{"compound": "Na6ZnSn2", "space_group": "C2/m", "system": "+1.2% biaxial strain in the (010) plane", "method": "PET-OMat-S (machine-learned potential)", "E_strained − E_unstrained [meV atom⁻¹]": 0.834, "mean biaxial stress (tension positive) [GPa]": 0.391}
{"compound": "SeSn", "space_group": "P4/nmm, no. 129", "observed": "SeSn (Fm-3m): volume 27.27 Å³/atom (diffraction)", "method": "LDA", "atomic volume [Å³ per atom]": 26.2}
{"compound": "GeN2Zn", "space_group": "R3m, no. 160", "method": "PBE+D3(BJ)", "bulk elastic modulus [GPa]": 156}
{"compound": "Zr6AlSiC4", "space_group": "P-6m2", "method": "PBEsol", "density ρ [g/cc]": 5.920, "mean distance to the closest neighbouring atom [Å]": 2.383, "a-axis length [Å]": 3.309, "c lattice constant [Å]": 19.24, "Zr-site bond distance averaged over the first neighbor shell [Å]": 2.308}
{"compound": "AlGaO3", "space_group": "R3m, no. 160", "system": "(0001) biaxial strain, ε = -2%", "observed": "AlGaO3 (alloy, R-3c): band gap 6.45 eV (film, XPS energy-loss onset)", "method": "TPSS", "calculated direct gap E_g,dir [eV]": 2.861}
{"compound": "CoRu", "space_group": "Cm, no. 8", "system": "under uniaxial strain of -1.5% in the [001] direction", "method": "PBE", "electronic density of states near the Fermi level (within about 0.2 eV) [states/eV per atom]": 1.249, "near-E_F spin polarization [%]": -2.56, "highest spin moment of any atom [μ_B]": 0.813}
{"compound": "Ag3Sn", "space_group": "P-6m2, no. 187", "method": "r2SCAN", "remark": "doubtful", "electronic density of states near the Fermi level (within about 0.2 eV) [states/eV per atom]": 0.290, "average Fermi velocity [10⁵ m/s]": 11.21}
{"compound": "Bi2FeO6Ru", "space_group": "R3, no. 146", "system": "(0001) biaxial strain, ε = +2.4%", "method": "HSE06", "remark": "not the ground state; doubtful: the run may have ended in a false, metastable or unconverged electronic or spin state", "net magnetization [μ_B/atom]": 0.20}
{"compound": "Ge13Si", "space_group": "R3m, no. 160", "system": "under biaxial strain of +3% in the (10-10) plane, other dimensions fixed", "method": "PBEsol", "E_strained − E_unstrained [meV atom⁻¹]": 19.86, "mean biaxial stress (tension positive) [GPa]": 4.384}
{"compound": "La", "space_group": "I4/mmm, no. 139", "method": "PET-OMat-S (machine-learned potential)", "remark": "doubtful: the cell is unstable against strain in DFT", "elastic stiffness coefficient c11 [GPa]": 6.51, "elastic stiffness coefficient c12 [GPa]": 58.94, "elastic stiffness coefficient c13 [GPa]": 10.67, "elastic stiffness coefficient c33 [GPa]": 42.48, "elastic stiffness coefficient c44 [GPa]": 14.93}
{"compound": "CoIr", "space_group": "P4/nmm", "system": "P4/nmm order with 17% unlike pairs", "method": "PW91", "net magnetization [μ_B/atom]": 0.86}
{"compound": "σ-Ni2O7P2", "space_group": "P21/c, no. 14", "system": "under biaxial strain of +2% in the (001) plane, other dimensions fixed", "method": "PBEsol", "remark": "not the ground state", "highest spin moment of any atom [μ_B]": 1.626, "E_strained − E_unstrained [meV atom⁻¹]": 6.632, "mean biaxial stress (tension positive) [GPa]": 5.520}
{"compound": "CHfNTi", "space_group": "P4/mmm, no. 123", "system": "(100) biaxial strain, ε = -2.4%", "method": "SevenNet-l3i5 (machine-learned potential)", "atomic volume [Å³ per atom]": 10.9}
{"compound": "YAl5N6", "space_group": "P-3m1", "system": "at 12 GPa", "method": "PBE0@PBE", "calculated direct gap E_g,dir [eV]": 3.087}
{"compound": "ordered Si0.5Ge1.5N2O", "space_group": "P1, no. 1", "method": "PBE", "a-axis length [Å]": 5.104, "unit-cell edge length b [Å]": 5.475, "c lattice constant [Å]": 5.481, "density ρ [g/cc]": 4.049, "mean distance to the closest neighbouring atom [Å]": 1.746, "shortest Si–neighbor distance in the first coordination shell [Å]": 1.641}
{"compound": "AgLiO6Ta2", "space_group": "Cmmm, no. 65", "method": "SCAN", "m_h* (harmonic average over directions) [mₑ]": 0.977}